formula & symmetry & case & method & remark & result & experimental value \\
\hline
SrSi$_6$N$_8$ & Imm2, no. 44 & - & PBE0@PBE & - & calculated max. energy gap near E$_F$ 5.160 eV; calculated HOMO-LUMO gap 5.160 eV & band gap 3.6 eV (powder, diffuse reflectance edge) \\
calcium magnesium oxide CaMgO$_4$ & P2$_1$/c, no. 14 & Ca$_{\mathrm{Mg}}^{×}$, supercell of 24 atoms & AM05 & - & calculated max. energy gap near E$_F$ 3.234 eV; calculated HOMO-LUMO gap 3.234 eV & - \\
scandium aluminum nitride Sc$_5$Al$_2$N$_7$ & C2/m, no. 12 & Al$_{\mathrm{Sc}}^{×}$ (site 3 of 3), supercell of 42 atoms & DFT (PBEsol) & - & calculated max. energy gap near E$_F$ 0.393 eV; calculated HOMO-LUMO gap 0.393 eV & - \\
MoSi2-type OsAl$_2$ & - & -1.6% biaxial strain in the (001) plane & LAK & - & calculated max. energy gap near E$_F$ 0.697 eV; calculated HOMO-LUMO gap 0.697 eV & - \\
BiSbSe$_2$Te & - & 2D sheet & DFT (LDA) & - & calculated max. energy gap near E$_F$ 0.819 eV; calculated HOMO-LUMO gap 0.819 eV & - \\
scandium indium gallium oxide ScInGa$_2$O$_6$ & P$\bar{3}$m1, no. 164 & Zn$_{\mathrm{Ga}}$, 1 of 6 replaced & HSE03 & - & calculated max. energy gap near E$_F$ 2.779 eV; calculated HOMO-LUMO gap 0.773 eV; net spin magnetisation per cell 1 μ_B; maximum spin magnetic moment on a single atom 0.313 μ_B & - \\
4H-silicon carbide & - & B$_{\mathrm{C}}$ (site 2 of 2), -1% (0001) epitaxial strain, dopant fraction 1/16 & DFT (r2SCAN) & - & calculated max. energy gap near E$_F$ 1.742 eV; calculated HOMO-LUMO gap 0.000 eV & undoped SiC (4H polytype, P63mc): band gap 3.26 eV \\
Ba2ZrTiO6 & P4mm & neutral O vacancy (next to 1 Ti), 30-atom cell & DFT (PBEsol) & doubtful: the moment doesn't fit the electron count, so bands are partly filled on this k-mesh & calculated max. energy gap near E$_F$ 2.293 eV; calculated HOMO-LUMO gap 0.000 eV & undoped Ba2ZrTiO6 (alloy, Pm-3m): band gap 3.3 eV (diffuse reflectance) \\
GeSi5 & I-4m2 & - & mBJ & - & calculated max. energy gap near E$_F$ 1.208 eV; calculated HOMO-LUMO gap 1.208 eV & - \\
ordered Ge$_{0.8}$Si$_{0.2}$ & Cm, no. 8 & Ga$_{\mathrm{Ge}}$ (site 1 of 8), 1 of 24 replaced & mBJ & - & calculated max. energy gap near E$_F$ 0.691 eV; calculated HOMO-LUMO gap 0.000 eV & undoped Ge0.8Si0.2 (diamond, random alloy, Fd-3m): band gap 0.85 eV (300 K) \\
ordered In$_{0.5}$Al$_{0.5}$N & P3m1, no. 156 & - & DFT (LDA) & - & calculated max. energy gap near E$_F$ 0.658 eV; calculated HOMO-LUMO gap 0.658 eV & In0.5Al0.5N (alloy, wurtzite, P63mc): optical gap 2.56 eV (film, sputtered on sapphire, degenerate n-type 10^20-10^21 cm-3, Burstein-Moss shifted) \\
CoAl2O4 & Fd-3m & Zn substituting for Co, 1 in 4 & hybrid DFT (HSE06) & doubtful & calculated max. energy gap near E$_F$ 4.996 eV & CoAl2O4 (Fd-3m): band gap 3.9 eV (powder, nanostructure, diffuse reflectance) \\
Cu2O & Pn-3m & - & PBE+D3(BJ) & - & calculated max. energy gap near E$_F$ 0.591 eV; calculated HOMO-LUMO gap 0.591 eV & band gap 2.17 eV (cubic, 298 K) \\
alpha-beryllium oxide & - & +2.4% biaxial strain in the (0001) plane & PW91 & - & calculated max. energy gap near E$_F$ 6.972 eV; calculated HOMO-LUMO gap 6.972 eV & unstrained BeO (bromellite, P63mc): band gap 10.2 eV \\
Zn2STe & R3m & neutral S-on-Te antisite, 28-atom cell & PBE0@PBE & - & calculated max. energy gap near E$_F$ 2.092 eV; calculated HOMO-LUMO gap 2.092 eV & undoped ZnS0.5Te0.5 (alloy): band gap 2.36 eV \\
CuNbO3 & R-3c & Zr substituting for Nb, 1 in 8 & DFT (PBEsol) & - & calculated max. energy gap near E$_F$ 0.571 eV; calculated HOMO-LUMO gap 0.000 eV & undoped CuNbO3 (C2/m): band gap 1.89 eV (powder, diffuse reflectance) \\
titanium orthosilicate (TiSiO$_4$) & F$\bar{4}$3m, no. 216 & - & PBE0 & - & calculated max. energy gap near E$_F$ 6.633 eV; calculated HOMO-LUMO gap 6.633 eV & - \\
ordered Cs$_{0.5}$Rb$_{0.5}$Cl & P4/mmm, no. 123 & - & RPBE & - & calculated max. energy gap near E$_F$ 5.181 eV; calculated HOMO-LUMO gap 5.181 eV & - \\
BaTe2 & I4/mcm & neutral Te vacancy, 24-atom cell & HSE06@PBE & - & calculated max. energy gap near E$_F$ 0.852 eV; calculated HOMO-LUMO gap 0.852 eV & - \\
W2S3Se & P3m1 & - & PBE+D3(BJ) & - & calculated max. energy gap near E$_F$ 0.821 eV; calculated HOMO-LUMO gap 0.821 eV & - \\
HfTiO4 & Cm & neutral Hf vacancy (site 2 of 2), 36-atom cell & r2SCAN+D3(BJ) & - & calculated max. energy gap near E$_F$ 1.904 eV; calculated HOMO-LUMO gap 0.115 eV & HfTiO4 (orthorhombic, Pbcn): optical gap 3.42 eV (film, annealed, indirect allowed transition, XPS Hf:Ti 0.38:0.62, optical absorption) \\
lithium hydrosulfide (LiHS) & Pcca, no. 54 & v$_{\mathrm{H}}^{×}$ (site 2 of 2), supercell of 48 atoms & DFT (PBE) & - & calculated max. energy gap near E$_F$ 3.219 eV; calculated HOMO-LUMO gap 0.198 eV & - \\
α-aluminium sulfide & P6$_1$, no. 169 & - & PBE+D3 & - & calculated max. energy gap near E$_F$ 3.093 eV; calculated HOMO-LUMO gap 3.093 eV & band gap 4.1 eV \\
ordered MoS$_{1.5}$Se$_{0.5}$ & P3m1, no. 156 & Se$_{\mathrm{Mo}}^{×}$ (next to 3 S and 3 Se), supercell of 24 atoms & hybrid DFT (HSE06) & - & calculated max. energy gap near E$_F$ 0.587 eV; calculated HOMO-LUMO gap 0.243 eV & MoS1.5Se0.5 (alloy, P63/mmc): optical gap 1.79 eV (1 layer, photoluminescence) \\
W2MoS4Se2 & P3m1 & neutral Mo-on-W antisite (site 1 of 2), 36-atom cell & hybrid DFT (HSE06) & - & calculated max. energy gap near E$_F$ 1.274 eV; calculated HOMO-LUMO gap 1.274 eV & - \\
Al$_3$AsP$_2$ & P3m1, no. 156 & v$_{\mathrm{Al}}^{×}$ (next to 3 As and 1 P), supercell of 24 atoms & DFT (r2SCAN) & - & calculated max. energy gap near E$_F$ 1.155 eV; calculated HOMO-LUMO gap 0.000 eV & - \\
β-silicon nitride & - & Al$_{\mathrm{Si}}$, 1 of 12 replaced & DFT (PBEsol) & doubtful: the moment doesn't fit the electron count, so bands are partly filled on this k-mesh & calculated max. energy gap near E$_F$ 4.110 eV; calculated HOMO-LUMO gap 0.000 eV & undoped Si3N4 (amorphous): band gap 5.0 eV (298 K) \\
ordered Ga$_{0.8}$Al$_{0.2}$As & Cm, no. 8 & v$_{\mathrm{As}}^{×}$ (site 5 of 5), supercell of 30 atoms & DFT (LDA) & - & calculated max. energy gap near E$_F$ 0.374 eV; calculated HOMO-LUMO gap 0.000 eV & Ga0.8Al0.2As (alloy, F-43m): band gap 1.7 eV (film, host layers of quantum well solar cell) \\
β-Sn3N4 & P63/m & neutral N vacancy (site 1 of 2), 28-atom cell & DFT (r2SCAN) & - & calculated max. energy gap near E$_F$ 1.043 eV; calculated HOMO-LUMO gap 0.000 eV & undoped Sn3N4 (γ, spinel, Fd-3m): band gap 1.6 eV (direct, approximate) \\
vacancy-ordered double perovskite cesium hafnium chloride & - & - & HSE06@PBE & - & calculated max. energy gap near E$_F$ 5.754 eV; calculated HOMO-LUMO gap 5.754 eV & optical gap 5.6 eV (powder, photoluminescence excitation maximum of the intrinsic 375 nm emission) \\
ordered AlP$_{0.25}$As$_{0.5}$Sb$_{0.25}$ & R3m, no. 160 & - & hybrid DFT (HSE06) & - & calculated max. energy gap near E$_F$ 1.112 eV; calculated HOMO-LUMO gap 1.112 eV & - \\
Cd$_5$ZnS$_3$Se$_3$ & P3m1, no. 156 & - & BLYP & - & calculated max. energy gap near E$_F$ 0.550 eV; calculated HOMO-LUMO gap 0.550 eV & - \\